{"compound": "HfRhPtAu", "space_group": "Pmmm, orthorhombic", "method": "optB86b-vdW", "atomic volume [A^3/atom]": 16}
{"compound": "RuSn2", "space_group": "I4/mcm, tetragonal", "method": "r2SCAN meta-GGA", "atomic volume [A^3/atom]": 20, "measured": "volume 19.37 Å³/atom (diffraction)"}
{"compound": "ZnV2O6 (zinc metavanadate)", "space_group": "C2, monoclinic", "system": "(100) in-plane biaxial strain of +1.5%", "method": "DFT (PBEsol)", "static dielectric constant": 13, "measured": "unstrained ZnV2O6 (C2/m): static permittivity 14.6 (polycrystal, microwave dielectric measurement)"}
{"compound": "BaZnGa", "space_group": "P6_3/mmc, hexagonal", "system": "in the unit cell of SrZnGa", "method": "HSEsol", "remark": "doubtful: it relaxed to a cell whose proportions differ from the given one's by over 8%", "calculated bandgap energy [eV]": 0.0}
{"compound": "InGaSTe2", "space_group": "Cc", "method": "r2SCAN+D4", "hole conductivity effective mass (directional harmonic mean) [mₑ]": 0.416}
{"compound": "KGaSn", "space_group": "P6_3/mmc, hexagonal", "method": "r2SCAN meta-GGA", "remark": "doubtful: the gap is so narrow that the bands may be inverted", "electron band mass [mₑ]": 0.02}
{"compound": "Ti3IrGa5", "space_group": "P-62m, hexagonal", "method": "DFT (PBEsol)", "elastic modulus C33 [GPa]": 207.3, "elastic modulus C44 [GPa]": 92.79, "ν_VRH": 0.299, "polycrystalline P-wave velocity [km s⁻¹]": 5.211, "transverse sound velocity vt of the polycrystalline aggregate [km s⁻¹]": 2.788, "Debye temperature from elastic constants [K]": 372.4}
{"compound": "CaScGe2", "space_group": "Amm2, orthorhombic", "method": "DFT (PBEsol)", "ν_VRH": 0.224, "polycrystalline P-wave velocity [km s⁻¹]": 5.412, "transverse sound velocity vt of the polycrystalline aggregate [km s⁻¹]": 3.229, "Debye temperature from elastic constants [K]": 385.7}
{"compound": "AuLiCuPSe4", "space_group": "I-4, tetragonal", "system": "uniaxial strain ∥ [001]: +1.5%", "method": "PET-MAD-S 1.6 (machine-learned potential)", "remark": "without LO-TO splitting", "highest-frequency Γ mode without LO–TO splitting [1/cm]": 379}
{"compound": "stannite-type Cu2CdGeTe4", "system": "0.5 GPa", "method": "r2SCAN+rVV10", "atomic volume [A^3/atom]": 28}
{"compound": "ZrNiSi", "space_group": "P63mc", "method": "PBEsol+DMFT", "maximum PM-phase persistent d-shell moment [μB]": 0.014, "maximum equal-time d-shell moment [μB]": 1.020, "quasiparticle mass enhancement factor m*/mb": 1.117}
{"compound": "NiAu", "space_group": "P4/nmm, tetragonal", "system": "6 GPa", "method": "r2SCAN meta-GGA", "calculated bandgap energy [eV]": 0.0}